## ZrHfS3Se [No. 6]
vdW-DF2 results
heat of formation: -1.68 eV/atom

## PtMo5Nb6 [No. 71]
SOGGA11 results
volume per atom: 16.5 Å³ per atom

## CaHfO3 [R-3]
HSE06+BSE results
lowest direct exciton binding energy: 0.845 eV
energy of the lowest optically active exciton: 5.999 eV
refractive index at 589 nm including excitonic effects: 2.014

## Rb2PbTe2 [Ibam], +1.5% biaxial strain in the (001) plane
hybrid DFT (HSE06) results
computed smallest direct gap: 1.988 eV
directionally averaged hole effective mass (harmonic mean): 1.527 m₀
total energy per atom referenced to zero strain: 1.648 meV atom⁻¹
mean in-plane stress σ_∥ (positive = tensile): 0.370 GPa

## Co2Ga2Se5 [P-3m1]
rVV10 results
elastic constant C44: 12.35 GPa
Hill-averaged Poisson ratio: 0.294

## Cu4Nb3 [No. 139]
DFT (r2SCAN) results
DOS within ~0.2 eV of E_F: 0.643 states/eV per atom

## BiSnGa [No. 107], +0.5% biaxial strain in the (100) plane
mBEEF results
DOS within ~0.2 eV of E_F: 0.490 states/eV per atom
average Fermi velocity: 11.22 10⁵ m/s

## CdSiP2 [No. 122], -1.6% uniaxial strain along [110]
GLLB-SC results
conduction-band effective mass: 0.35 m₀

## Ni3Fe5Mn2 [No. 10]
DFT (PBEsol) results
remark: doubtful
heat of formation: -0.02 eV/atom

## Sr2TiPt4Ga3 [P-4m2]
SevenNet-l3i5 (machine-learned potential) results
volume per atom: 20.3 Å³ per atom

## HgCN2 [No. 14], at 4 GPa
rev-vdW-DF2 results
volume per atom: 13.9 Å³ per atom
measured: HgCN2 (P21/c) at ambient pressure: volume = 15.25 Å³/atom (diffraction)

## Re5Mo3 [No. 123]
LDA (VWN) results
DOS within ~0.2 eV of E_F: 0.882 states/eV per atom

## elpasolite InNaCs2F6
GW (G0W0 from r²SCAN) results
computed E_g: 9.32 eV

## CdZn3Se4 [No. 8]
hybrid DFT (HSE06) results
computed smallest direct gap: 2.016 eV
measured: CdZn3Se4 (alloy, F-43m): band gap = 2.46 eV (film, 15 K, photoluminescence)

## As4Te3S3 [No. 8], +1.2% biaxial strain in the (001) plane
HSE06+D3 results
unit cell dimension a: 14.04 Å
cell parameter along the b axis: 3.815 Å
unit cell dimension c: 9.675 Å
volumetric mass density: 5.013 g/cm³
average nearest-neighbour interatomic distance: 2.445 Å
shortest Te nearest-neighbour distance: 2.665 Å

## C6H5N3OTe [P21], at 6 GPa
rVV10 results
directionally averaged hole effective mass (harmonic mean): 1.996 m₀

## BaSrTl2I6 [R3], +4.5% uniaxial strain along [0001]
DFT (PBEsol) results
volume per atom: 48.0 Å³ per atom

## GaCo2AgTe4 [No. 121]
DFT (PBEsol) results
remark: not the ground state; doubtful
DOS within ~0.2 eV of E_F: 0.866 states/eV per atom

## KAuCl4 [C2/c], on the lattice of RbAuCl4
DFT (r2SCAN) results
directionally averaged hole effective mass (harmonic mean): 2.931 m₀

## Ca2GeO4 [No. 139], at 16 GPa
vdW-DF-cx results
conduction-band effective mass: 0.49 m₀

## Ca3Sc2O6 [I4/mmm]
SG4 results
frequency of the lowest Γ-point optical mode (negative values denote imaginary frequencies): -101.4 1/cm
mean electronic dielectric constant ε_∞: 4.157
orientationally averaged refractive index in the long-wavelength limit: 2.039
Δn (n_e − n_o): -0.009

## InGa5N6 [No. 25]
DFT (LDA) results
remark: doubtful: it includes the strain energy of another functional's geometry
heat of formation: -0.60 eV/atom

## Bi2RuKO6 [No. 146], -3.6% biaxial strain in the (0001) plane, other dimensions held
PBEsol+DMFT results
computed E_g: 0.00 eV

## Ga6Ba5 [No. 187]
PET-OMat-S (machine-learned potential) results
remark: without LO-TO splitting
highest Γ-point phonon frequency: 200 1/cm

## VNbTaO6 [No. 8], spins up-up-down
DFT (PBEsol) results
net spin moment: 0.11 Bohr magnetons per atom

## CsMnOSe [P4/nmm]
DFT (PBEsol) results
remark: not the ground state
heat of formation: -0.44 eV/atom

## Ni3Zr2Si4 [No. 164]
hybrid DFT (HSE06) results
remark: doubtful: it includes the strain energy of another functional's geometry
heat of formation: -0.44 eV/atom

## Al5NiFe4 [No. 123]
rMS-RPBEl results
computed E_g: 0.00 eV

## Al2GeS [No. 122], at 6 GPa
mBJ results
computed smallest direct gap: 1.994 eV

## Ti2ZrAl4O12 [No. 148], +1.5% uniaxial strain along [11-20]
hybrid DFT (HSE06) results
computed E_g: 4.71 eV

## NiCoFeMn [No. 160]
optPBE-vdW results
remark: doubtful: it includes the strain energy of another functional's geometry
heat of formation: 0.08 eV/atom

## Mn3P [No. 82], -0.8% uniaxial strain along [001]
SevenNet-l3i5 (machine-learned potential) results
volume per atom: 10.9 Å³ per atom
measured: unstrained Mn3P (I-4): volume = 12.13 Å³/atom (diffraction)